{"formula": "CoIrCl6", "case": "nanosheet", "xc": "HSE03", "calculated band gap E_g [eV]": 2.21}
{"formula": "tetragonal Pb2SnTiO6", "sg": "P4mm", "case": "-3% strain applied along the [100] axis", "xc": "HSE06", "calculated band gap E_g [eV]": 3.41}
{"formula": "hexagonal TaMoS4", "sg": "P-6m2", "case": "at 3 gigapascals", "xc": "PBE+D3(BJ)", "calculated band gap E_g [eV]": 0.00}
{"formula": "InScN2", "sg": "P3m1", "case": "+2% biaxial strain in the (0001) plane", "xc": "PBE0", "calculated band gap E_g [eV]": 3.02}
{"formula": "tetragonal MnFeCo6", "sg": "P4/mmm", "case": "(110) plane strained biaxially by +1.6%", "xc": "PBE", "remark": "doubtful", "calculated band gap E_g [eV]": 0.00}
{"formula": "monoclinic PdPtGeSi", "sg": "Pm", "case": "at 7.5 gigapascals", "xc": "LDA", "calculated band gap E_g [eV]": 0.00}
{"formula": "wurtzite mercuric sulfide", "xc": "HSEsol", "calculated band gap E_g [eV]": 0.34, "experiment": "HgS (P3121): band gap = 2.1 eV (red form)"}
{"formula": "monoclinic CaMgZn4As4", "sg": "P2/m", "case": "+0.75% shear, axes [100] and [010]", "xc": "PBE", "remark": "doubtful: the gap is so narrow that the bands may be crossed or inverted", "calculated band gap E_g [eV]": 0.08}
{"formula": "tetragonal zinc phosphide", "case": "(100) plane strained biaxially by -2%", "xc": "PBE0@PBE", "calculated band gap E_g [eV]": 1.52, "experiment": "unstrained Zn3P2 (P42/nmc): band gap = 1.5 eV"}
{"formula": "tetragonal Pb2AlNbO6", "sg": "P4/mmm", "xc": "GW (G0W0 from PBE)", "calculated band gap E_g [eV]": 2.22}
{"formula": "CuGaW2O8", "sg": "C2/c", "xc": "B3LYP", "calculated band gap E_g [eV]": 2.01}
{"formula": "Al2Ge4O11", "sg": "P-1", "case": "+1% uniaxial strain along [010], other dimensions held", "xc": "HSE06@PBE", "calculated band gap E_g [eV]": 4.21}
{"formula": "trigonal In2GaSb3", "sg": "P3m1", "xc": "revPBE", "calculated band gap E_g [eV]": 0.00}
{"formula": "Y6ScInN8", "sg": "C2/m", "xc": "LDA", "calculated band gap E_g [eV]": 0.43}
{"formula": "trigonal InGaNSb", "sg": "P3m1", "case": "(0001) in-plane biaxial strain of +1%, no out-of-plane cell relaxation", "xc": "PBEsol", "calculated band gap E_g [eV]": 0.00}
{"formula": "CsK", "sg": "Pm-3m", "case": "-2% biaxial strain in the (001) plane", "xc": "PBEsol", "calculated band gap E_g [eV]": 0.00}
{"formula": "monoclinic Hf2W2N5", "sg": "C2/m", "xc": "LDA", "calculated band gap E_g [eV]": 0.00}
{"formula": "AlB5P6", "sg": "P-62m", "xc": "HSE03", "calculated band gap E_g [eV]": 0.78}
{"formula": "double perovskite barium yttrium tantalate", "sg": "Fm-3m", "case": "+1% strain applied along the [110] axis", "xc": "PBE", "calculated band gap E_g [eV]": 3.37, "experiment": "unstrained Ba2YTaO6 (Fm-3m): band gap = 4.6 eV (powder, diffuse reflectance)"}
{"formula": "monoclinic Ti3NbB4", "sg": "Pm", "case": "(010) plane strained biaxially by -1.2%", "xc": "r²SCAN", "calculated band gap E_g [eV]": 0.00}
{"formula": "18H-silicon carbide", "xc": "LDA", "calculated band gap E_g [eV]": 2.03, "experiment": "SiC (phase not stated): band gap = 2.3 eV (298 K, one of two polymorphs)"}
{"formula": "hexagonal ordered Si0.5Ge0.5", "sg": "P-6m2", "xc": "GW (G0W0 from PBE)", "calculated band gap E_g [eV]": 0.86, "experiment": "Si0.5Ge0.5 (alloy, amorphous): optical gap = 1.43 eV (film, hydrogenated a-Si,Ge:H, about 50 at.% Ge, magnetron sputtered, Tauc plot)"}
{"formula": "Sb2S3", "sg": "R-3m", "case": "+1% biaxial strain in the (0001) plane", "xc": "HSE06@PBE", "calculated band gap E_g [eV]": 0.53, "experiment": "unstrained Sb2S3 (Pnma): band gap = 1.7 eV (0 K)"}
{"formula": "tetragonal LaNbO4 (lanthanum niobate)", "sg": "P-4m2", "xc": "GW (G0W0 from PBE)", "calculated band gap E_g [eV]": 2.29, "experiment": "LaNbO4 (monoclinic fergusonite, C2/c): band gap = 4.35 eV (powder, UV-vis diffuse reflectance)"}